First-principles data

crystal; symmetry; system; theory; remark; result; experiment
Zr2WRu3Si3; Amm2; -3% biaxial strain in the (001) plane; SG4; -; "density of states within about 0.2 eV of the Fermi level 0.528 states/eV per atom; energy relative to the unstrained cell 34.97 meV/atom; mean in-plane stress, positive in tension -13.10 GPa"; -
Bi2Sb2Se3Te3; Pm; -; r2SCAN meta-GGA; -; density of states within about 0.2 eV of the Fermi level 0.144 states/eV per atom; -
GePb4Sn; Cm; -; DFT (PBEsol); -; density of states within about 0.2 eV of the Fermi level 0.224 states/eV per atom; -
O2SiV; R-3m; -; r²SCAN+rVV10; -; "density of states within about 0.2 eV of the Fermi level 0.627 states/eV per atom; mean Fermi velocity 3.655 10⁵ m/s"; -
Pb2S5Sn2Zn; R3m; -; DFT (PBEsol); -; density of states within about 0.2 eV of the Fermi level 0.039 states/eV per atom; -
Cu5Ge; R32; -; WC; -; density of states within about 0.2 eV of the Fermi level 0.277 states/eV per atom; -
Cr8Ir; I4/mmm; +1.5% uniaxial strain along [001]; DFT (PBEsol); -; "density of states within about 0.2 eV of the Fermi level 1.049 states/eV per atom; energy relative to the unstrained cell 3.259 meV/atom; uniaxial stress, positive in tension 5.804 GPa"; -
GaNiPtRh; F-43m; +2.25% (110) biaxial strain, out-of-plane dimension fixed; HSE06 hybrid DFT; -; "density of states within about 0.2 eV of the Fermi level 0.341 states/eV per atom; spin polarisation near the Fermi level -31.15 %; largest spin moment on one atom 1.385 μB"; -
Cu5Rh; R32; -; OFR2; -; density of states within about 0.2 eV of the Fermi level 0.461 states/eV per atom; -
Ta2Se3; P21/m; -0.75% biaxial strain in the (100) plane; DFT (PBEsol); -; "density of states within about 0.2 eV of the Fermi level 0.364 states/eV per atom; energy relative to the unstrained cell 1.305 meV/atom; mean in-plane stress, positive in tension -1.510 GPa"; -
SnZn4Se5; I4/mmm; -; DFT-LDA; -; density of states within about 0.2 eV of the Fermi level 0.188 states/eV per atom; -
CoNb2Zn; P4/mmm; -; r2SCAN meta-GGA; -; "density of states within about 0.2 eV of the Fermi level 0.766 states/eV per atom; mean Fermi velocity 3.237 10⁵ m/s"; -
AuIr2LiO6; R3; -; mBEEF; -; density of states within about 0.2 eV of the Fermi level 0.581 states/eV per atom; -
ScZr5; Cm; 2 GPa; r2SCAN meta-GGA; -; density of states within about 0.2 eV of the Fermi level 0.694 states/eV per atom; -
MgNi2O6Ta; R3; -; r2SCAN meta-GGA; -; "density of states within about 0.2 eV of the Fermi level 0.215 states/eV per atom; spin polarisation near the Fermi level 100 %; largest spin moment on one atom 1.332 μB"; -
InNi2Sn; Ama2; 4 GPa; DFT-LDA; -; density of states within about 0.2 eV of the Fermi level 0.511 states/eV per atom; -
Ca2Ge3MgPt4; P-4m2; -; r2SCAN meta-GGA; -; density of states within about 0.2 eV of the Fermi level 0.544 states/eV per atom; -
Ba2O6ScSr; Fm-3m; -; LDA+U; -; density of states within about 0.2 eV of the Fermi level 1.606 states/eV per atom; -
Ca2Ni2O5; P4/mmm; -; SCAN; -; density of states within about 0.2 eV of the Fermi level 0.250 states/eV per atom; -
Rb2KRuF6; Fm-3m; -; TPSS; doubtful: the average over energy may be far from the value at the Fermi level itself, and can even change the other way; density of states within about 0.2 eV of the Fermi level 0.815 states/eV per atom; -
Co; Im-3m; -; rSCAN; -; "density of states within about 0.2 eV of the Fermi level 0.977 states/eV per atom; mean Fermi velocity 4.804 10⁵ m/s; spin polarisation near the Fermi level -72.86 %; largest spin moment on one atom 1.959 μB"; Co (Im-3m): ordered moment = 1.7 μB (film, for Co)
CaCu5-type Co5Y; -; -; AM05; -; "density of states within about 0.2 eV of the Fermi level 1.512 states/eV per atom; spin polarisation near the Fermi level -78.05 %; largest spin moment on one atom 1.554 μB"; ordered moment = 1.48 μB (for Co, 290 K, neutron powder diffraction)
AlHgZr2; P4/mmm; -; DFT-LDA; -; "density of states within about 0.2 eV of the Fermi level 0.751 states/eV per atom; mean Fermi velocity 3.902 10⁵ m/s"; -
PtSi4Ti3; Pm; -1.5% axial strain in the [001] direction; rSCAN; -; density of states within about 0.2 eV of the Fermi level 0.577 states/eV per atom; -